When nickel monoaluminide [Imma] is calculated with HSE06, the average volume per atom is 11.9 A^3/atom. In experiments on NiAl (Pm-3m), the volume is 11.96 Å³/atom (diffraction).
When Ga3AlP2Bi2 [R3m] is calculated with PET-OMat-S (machine-learned potential), the average volume per atom is 26.9 A^3/atom.
When MgSc2Ag [Fm-3m] is calculated with AM05, the average volume per atom is 20.8 A^3/atom.
We ran HSE06 on ordered Cd0.4Zn0.6O [Cm] (+2.4% uniaxial strain parallel to [100]) and found that its average volume per atom is 13.6 A^3/atom.
We ran HSE06 on La4SnSe3 [I4/mmm] and found that its average volume per atom is 30.1 A^3/atom.
When AlGa2AsO7 [Cm] is calculated with SevenNet-0 (machine-learned potential), the average volume per atom is 11.7 A^3/atom.
We ran r2SCAN+SOC on TiZn2 [P-62m] and found that its average volume per atom is 14.8 A^3/atom. When TiZn2 (P63/mmc) is measured, the volume is 15.19 Å³/atom (diffraction).
When La2O2Te [I4/mmm] (+0.75% uniaxial strain along [110]) is calculated with PET-OMat-S (machine-learned potential), the average volume per atom is 22.7 A^3/atom. In experiments on unstrained La2O2Te (I4/mmm), the volume is 22.13 Å³/atom (diffraction).